A neutral Hf-on-Sn antisite in Mg2HfSnO6 (R3) (40-atom cell) was studied in MGGAC, where its calculated largest Eg near the Fermi energy equals 5.269 eV and its calculated energy separation between the highest filled and lowest empty states equals 5.269 eV.
Si15Cl (Cm) (middle pair) was studied in DFT-HSE06, where its calculated largest Eg near the Fermi energy equals 0.540 eV and its calculated energy separation between the highest filled and lowest empty states equals 0.000 eV.
A Ga_{Be} center (site 2 of 2) in BeP2 (C2/c) (1 in 8) was studied in DFT-r2SCAN, where its calculated largest Eg near the Fermi energy equals 1.035 eV and its calculated energy separation between the highest filled and lowest empty states equals 0.000 eV.
Within DFT-HSE06, an Au_{Ge} center in argutite (GeO2) (1 in 16) is found to have a calculated largest Eg near the Fermi energy of 2.067 eV, a calculated energy separation between the highest filled and lowest empty states of 2.067 eV, a net spin magnetisation per cell of 1 μB and a max. atomic spin moment ms of 0.458 μB. As measured, undoped GeO2 (rutile, P42/mnm) has a band gap of 4.68 eV (10 K, optical absorption).
Within HISS, a Hf_{Ba} (q = 0) center (site 1 of 2) in ordered BaHf0.75Ti0.25O3 (Amm2) (40-atom cell) is found to have a calculated largest Eg near the Fermi energy of 2.299 eV, a calculated energy separation between the highest filled and lowest empty states of 0.000 eV, a net spin magnetisation per cell of 2 μB and a max. atomic spin moment ms of 0.675 μB.
A Sb_{P} (q = 0) center in Ga6PAs2Sb3 (P3m1) (48-atom cell) was studied in B3PW91 (remark: doubtful), where its calculated largest Eg near the Fermi energy equals 0.365 eV and its calculated energy separation between the highest filled and lowest empty states equals 0.365 eV.
Within HISS, a V_{N} (q = 0) center (site 4 of 6) in Ga2AlN3 (Pm) (48-atom cell) is found to have a calculated largest Eg near the Fermi energy of 2.546 eV, a calculated energy separation between the highest filled and lowest empty states of 0.962 eV, a net spin magnetisation per cell of 1 μB and a max. atomic spin moment ms of 0.105 μB. Measurements on Ga2AlN3 (alloy, P63mc) find a band gap of 4.09 eV (film, photoluminescence peak).
Within DFT-HSE06, Nb substituting for Ti in Cs2Ag2TiS4 (P42/mcm) (1 in 4) is found to have a calculated largest Eg near the Fermi energy of 1.518 eV, a calculated energy separation between the highest filled and lowest empty states of 0.821 eV, a net spin magnetisation per cell of 1 μB and a max. atomic spin moment ms of 0.621 μB. Experimentally, undoped Cs2Ag2TiS4 (P42/mcm) has a band gap of 2.44 eV (optical absorption).
Within HSE03, a S_{O} center (site 7 of 9) in La2YLu3O9 (P3m1) (11.1% S) is found to have a calculated largest Eg near the Fermi energy of 3.797 eV and a calculated energy separation between the highest filled and lowest empty states of 3.797 eV.
Within GW (G0W0 from r2SCAN), a Ni_{Si} center (site 1 of 2) in beta-B3Si (1 in 8) (remark: doubtful) is found to have a calculated largest Eg near the Fermi energy of 0.887 eV and a calculated energy separation between the highest filled and lowest empty states of 0.887 eV. In the lab, undoped B3Si (Imma) shows a band gap of 2.0 eV (diffuse reflectance).
Within LAK, a Se_{S} (q = 0) center in Y4N2S2Se (C2/m) (27-atom cell) is found to have a calculated largest Eg near the Fermi energy of 1.872 eV and a calculated energy separation between the highest filled and lowest empty states of 1.872 eV.
Within optB86b-vdW, a V_{Al} (q = 0) center (next to 4 P) in GaAl2P2Sb (Imm2) (30-atom cell) is found to have a calculated largest Eg near the Fermi energy of 0.667 eV and a calculated energy separation between the highest filled and lowest empty states of 0.000 eV.
Within DFT-PBEsol, BaAlBO3F2 (P63/m) is found to have a calculated largest Eg near the Fermi energy of 6.312 eV and a calculated energy separation between the highest filled and lowest empty states of 6.312 eV. When BaAlBO3F2 (P-62c) is measured, the optical gap is 7.52 eV (UV absorption edge).
Within DFT-r2SCAN, Hf substituting for In in MgInAlTe4 (I-4) (1 in 5) is found to have a calculated largest Eg near the Fermi energy of 1.472 eV and a calculated energy separation between the highest filled and lowest empty states of 0.451 eV.
Within WC, a Rb-for-K substitution (next to 6 Br) in Br4HK5 (#139) (1/15 substitution) is found to have a calculated largest Eg near the Fermi energy of 3.003 eV and a calculated energy separation between the highest filled and lowest empty states of 3.003 eV.
Si3Ge2Sn (I-4m2) was studied in DFT-HSE06, where its calculated largest Eg near the Fermi energy equals 0.698 eV and its calculated energy separation between the highest filled and lowest empty states equals 0.698 eV.